{"compound": "AgPd2Sn4", "space_group": "R-3m", "system": "on the lattice of AgCu2Sn4", "method": "HSE06", "remark": "doubtful", "DOS within ~0.2 eV of EF [states/eV per atom]": 0.290}
{"compound": "CoNi3Al4", "space_group": "P4/mmm", "method": "PBEsol", "DOS within ~0.2 eV of EF [states/eV per atom]": 0.503, "near-EF spin polarization [%]": -9.33, "maximum spin magnetic moment on a single atom [μ_B]": 0.486}
{"compound": "ordered Ba0.5Sr0.5Ni3", "space_group": "R-3m", "method": "r2SCAN", "lattice constant a [angstrom]": 4.059, "c lattice constant [angstrom]": 31.23, "D_calc [g/cm³]": 6.449, "mean NN distance [angstrom]": 2.480, "distance from strontium to the closest atom in its first coordination shell [angstrom]": 2.809, "maximum distance from Sr to its first-shell neighbors [angstrom]": 2.809}
{"compound": "Li2MgBeN2", "space_group": "R3m", "method": "HSE06", "theoretical band gap [eV]": 3.56}
{"compound": "La9Ir2Sn3", "space_group": "P-3m1", "method": "r2SCAN", "DOS within ~0.4 eV of EF [states/eV per atom]": 0.943}
{"compound": "Zn2PN3", "space_group": "Cmc21", "system": "(001) plane strained biaxially by +2%, remaining dimensions unchanged", "method": "DSH", "theoretical band gap [eV]": 4.28, "experimental value": "unstrained Zn2PN3 (Cmc21): band gap 4.2 eV (powder, N K-edge X-ray emission and absorption spectroscopy)"}
{"compound": "ordered In0.4Ga0.6As0.4P0.6", "space_group": "Imm2", "method": "PBEsol", "V/N [Å³ per atom]": 23.1}
{"compound": "C8H20Cu2I2N4S4", "space_group": "P-1", "method": "r²SCAN+D3(BJ)", "maximum distance from I to its first-shell neighbors [angstrom]": 2.639}
{"compound": "UBi2", "space_group": "Pnma", "method": "PBEsol", "V/N [Å³ per atom]": 28.8, "experimental value": "UBi2 (P4/nmm): volume 29.33 Å³/atom (diffraction)"}
{"compound": "Co", "space_group": "Fm-3m", "method": "PBEsol", "DOS within ~0.2 eV of EF [states/eV per atom]": 1.143, "⟨vF⟩ [10⁵ m/s]": 3.740, "near-EF spin polarization [%]": -74.04, "Hill shear modulus [GPa]": 115.3, "E_Hill [GPa]": 298.9, "single-crystal elastic constant C11 [GPa]": 333.6, "experimental value": "Young's modulus 199.7 GPa (β (fcc), 298 K), C11 225 GPa (298 K); Co (ε, hcp, P63/mmc): shear modulus 77.3 GPa"}
{"compound": "TiBi2FeO6", "space_group": "R-3", "system": "under biaxial strain of -3% in the (0001) plane", "method": "r2SCAN", "lattice constant a [angstrom]": 5.562, "c lattice constant [angstrom]": 13.41, "D_calc [g/cm³]": 8.562, "mean NN distance [angstrom]": 2.043, "distance from iron to the closest atom in its first coordination shell [angstrom]": 2.068, "maximum distance from Fe to its first-shell neighbors [angstrom]": 2.073}
{"compound": "Pt3Ni3Cd2", "space_group": "Pmmm", "method": "r2SCAN", "longitudinal wave velocity of the polycrystalline aggregate [km s⁻¹]": 4.337, "transverse wave speed cT in a polycrystalline solid [km s⁻¹]": 2.115, "Debye temperature from elastic constants [K]": 290.0}
{"compound": "ordered Cs1.5K0.5AgSb", "space_group": "Pm", "method": "r2SCAN", "formation energy from the elements [eV/atom]": -0.50}
{"compound": "CaRuN3", "space_group": "Cmcm", "system": "on the lattice of CaFeN3", "method": "PBEsol", "DOS within ~0.2 eV of EF [states/eV per atom]": 0.439}
{"compound": "Au5Zn4Pb", "space_group": "P4/mmm", "method": "PBEsol", "V/N [Å³ per atom]": 16.9}
{"compound": "RbMgCrCl6", "space_group": "P312", "system": "opposite spins on successive (10-10) layers", "method": "PBEsol", "maximum spin magnetic moment on a single atom [μ_B]": 2.822, "E − E(FM start) [meV per Cr atom]": 0.02}
{"compound": "LiVRuSi", "space_group": "F-43m", "method": "PBEsol", "formation energy from the elements [eV/atom]": -0.52}
{"compound": "CaFe3O4", "space_group": "Pm-3m", "system": "spins up-up-down", "method": "LDA", "total magnetic moment per atom [Bohr magnetons per atom]": 0.50}
{"compound": "L12 Pt3Ag", "space_group": "Pm-3m", "system": "+1.5% uniaxial strain along [111]", "method": "HSE06", "theoretical band gap [eV]": 0.00}
{"compound": "ZrAu5Ag2", "space_group": "I4/mmm", "method": "r2SCAN", "V/N [Å³ per atom]": 18.0}
{"compound": "CuF3", "space_group": "C2/m", "method": "PBEsol+D3", "V/N [Å³ per atom]": 12.0}
{"compound": "Pd8Al", "space_group": "I4/mmm", "method": "HSE06", "remark": "doubtful: it includes the strain energy of another functional's geometry", "formation energy from the elements [eV/atom]": -0.39}
{"compound": "FeRhO4", "space_group": "I41md", "method": "HSE06", "remark": "doubtful", "theoretical Eg (direct) [eV]": 1.672}
{"compound": "Gd2Sn2O7", "space_group": "C2/m", "method": "CHGNet 0.3.0 (machine-learned potential)", "remark": "without LO-TO splitting", "top zone-centre optical mode [cm⁻¹]": 719, "experimental value": "Gd2Sn2O7 (Fd-3m): highest zone-centre phonon 741 cm⁻¹ (Raman)"}